Computed values

PBE run on NiW3 [Fm-3m, #225] finished: volume = 15 Å³ per atom
PBEsol run on PbGa2O4 [Cc, #9] finished: volume = 15 Å³ per atom [experimental value: PbGa2O4 (P1): volume = 15.07 Å³/atom (diffraction)]